ZrLaAs (#139) | r2SCAN+rVV10 | volume 24.7 Å³/atom
sodium metabismuthate (#12) | r2SCAN+rVV10 | volume 14.8 Å³/atom; vs lab value: NaBiO3 (R-3): volume = 14.31 Å³/atom (diffraction)
LaSrH5 (#9) | DFT-r2SCAN | volume 13.1 Å³/atom
GaTlF6 (#148) | optB86b-vdW | volume 13.3 Å³/atom
Zn4Rh7P6 (#229) | DFT-r2SCAN | volume 13.8 Å³/atom
Fe12HgO13Cl12 (#11) | r2SCAN+U+rVV10 | volume 18.8 Å³/atom
Ni9S8 (#225) | r2SCAN+rVV10 | volume 14.5 Å³/atom
GdLiOSe (#166) | DFT-r2SCAN | volume 17.6 Å³/atom